First-principles data

| formula | symmetry | case | theory | remark | result | lab value |
|---|---|---|---|---|---|---|
| VWP2 | Imm2 | - | PET-MAD-S 1.6 (machine-learned potential) | without LO-TO splitting | highest optical phonon frequency at Γ 427 cm-1 | - |
| TiV3NiZn | I4/mmm | - | SevenNet-l3i5 (machine-learned potential) | doubtful: the cell and its end members may not have kept one structure | E_mix (ref. Ti4NiZn and V4NiZn, both P4/mmm) 18.02 meV per atom | - |
| AuGaO2 | P63/mmc | - | LDA | - | mean atomic volume 11.7 Å³/atom | - |
| LiBeP | P4/nmm | uniaxially strained by +1.5% along [001] | PBEsol+D3(BJ) | - | mean atomic volume 12.2 Å³/atom | unstrained LiBeP (P4/nmm): volume 13.15 Å³/atom (diffraction) |